Calculated properties

PBEsol gives orthorhombic Zn2Ca3SrN4 [Amm2, orthorhombic] ((001)-plane biaxial strain: +0.75%) an atomic volume of 17 A^3/atom.
PBEsol predicts that trigonal ScAlO3 [P3m1, trigonal] has an atomic volume of 11 A^3/atom. As measured, ScAlO3 (Pnma) has a volume of 9.30 Å³/atom (293 K, diffraction).
PET-MAD-S 1.6 (machine-learned potential) gives tetragonal TiCuLi2NaSe4 [P-42m, tetragonal] ((001)-plane biaxial strain: -1%) an atomic volume of 24 A^3/atom.
r2SCAN predicts that rhombohedral BiCuF4 [R-3m, rhombohedral] has an atomic volume of 14 A^3/atom.
PBEsol predicts that KLaTi2O6 [I-42m] (-1% uniaxial strain along [001]) has an atomic volume of 12 A^3/atom.
PBE predicts that cubic CaZrO3 [Pm-3m] has an atomic volume of 14 A^3/atom. In the lab, CaZrO3 (Pm-3m) shows a volume of 12.99 Å³/atom (diffraction).
r2SCAN predicts that tetragonal HfMgN2 [I-42d, tetragonal] has an atomic volume of 14 A^3/atom.
PBEsol gives monoclinic ordered Zn0.75Hg0.25Se [Pm, monoclinic] an atomic volume of 24 A^3/atom.
PBE+D3(BJ) gives trigonal NbW3S7Se [P3m1, trigonal] ((0001)-plane biaxial strain: -1%) an atomic volume of 18 A^3/atom.
MACE-MPA-0 (machine-learned potential) predicts that NiPbS2 [P-3m1] (remark: doubtful: it relaxed to a cell whose proportions differ from the given one's by over 8%) has an atomic volume of 19 A^3/atom.
PBEsol gives Co2Ni3Si10 [R-3m] (+1.5% uniaxial strain along [0001]) an atomic volume of 13 A^3/atom.
PBE+D3(BJ) gives hexagonal La2O3 [P-3m1] (+1% uniaxial strain along [0001]) an atomic volume of 16 A^3/atom. Experiment gives unstrained La2O3 (Ia-3) a volume of 18.62 Å³/atom (diffraction).
LDA gives MnP-type PtGe [Pnma] an atomic volume of 16 A^3/atom. Measurements on it find a volume of 16.14 Å³/atom (diffraction).
MS2 gives orthorhombic MnMgSeTe [Pmm2, orthorhombic] an atomic volume of 28 A^3/atom.
r2SCAN gives K2SeBr6 [Fm-3m] (+2% uniaxial strain along [111]) an atomic volume of 32 A^3/atom. Measurements on unstrained K2SeBr6 (Fm-3m) find a volume of 30.91 Å³/atom (diffraction).
LDA gives trigonal ZrSe2 [P-3m1, trigonal] an atomic volume of 24 A^3/atom.
PBEsol gives orthorhombic Al2Ga2P3As [Amm2, orthorhombic] an atomic volume of 21 A^3/atom.
PET-OMat-S (machine-learned potential) gives trigonal ordered W0.5Mo0.5N [P-3m1, trigonal] an atomic volume of 10 A^3/atom.
PBE gives rhombohedral Al2Sc2YN5 [R3m, rhombohedral] ((10-10)-plane biaxial strain: -0.75%) an atomic volume of 11 A^3/atom.
revTPSS gives tetragonal TiSnPb2O6 [P4/mmm, tetragonal] an atomic volume of 13 A^3/atom.
PBE gives zinc blende BP [F-43m, cubic] (under uniaxial strain of +1.5% in the [111] direction) an atomic volume of 12 A^3/atom. Experimentally, unstrained BP (F-43m) has a volume of 11.68 Å³/atom (diffraction).
PET-OMat-S (machine-learned potential) gives CoNi2CuAl4 [Pmmm] an atomic volume of 12 A^3/atom.
PET-OMAD-S (machine-learned potential) predicts that orthorhombic SnZnTa2 [Pmmm, orthorhombic] ((001)-plane biaxial strain: +1.6%) has an atomic volume of 18 A^3/atom.
PBEsol predicts that W2As3 [C2/m] has an atomic volume of 17 A^3/atom.
PBEsol predicts that chalcopyrite In0.5Ga0.5P [I-42d, tetragonal] has an atomic volume of 23 A^3/atom.
PBE predicts that zinc-blende GaAs [F-43m] (+4.5% uniaxial strain along [110]) has an atomic volume of 24 A^3/atom. As measured, unstrained GaAs (F-43m) has a volume of 22.59 Å³/atom (diffraction).
PET-OMat-S (machine-learned potential) gives monoclinic Ni3CoGe2Si2 [Pm, monoclinic] an atomic volume of 13 A^3/atom.
PBE+D4 predicts that trigonal CuAgCl2 [P3m1, trigonal] (6 GPa) has an atomic volume of 19 A^3/atom.
MACE-MPA-0 (machine-learned potential) predicts that hexagonal SnCuSm [P63mc, hexagonal] has an atomic volume of 23 A^3/atom.
PBE gives tetragonal ordered ZnSe0.4Te0.6 [I-4m2, tetragonal] (under uniaxial strain of -3% in the [001] direction) an atomic volume of 27 A^3/atom.
LDA gives cubic CuAl [Pm-3m, cubic] an atomic volume of 13 A^3/atom. When CuAl (C2/m) is measured, the volume is 14.03 Å³/atom (diffraction).
PBE gives tetragonal ordered Mg0.5Hg0.5S [P-4m2, tetragonal] ((001)-plane biaxial strain: -2.4%) an atomic volume of 25 A^3/atom.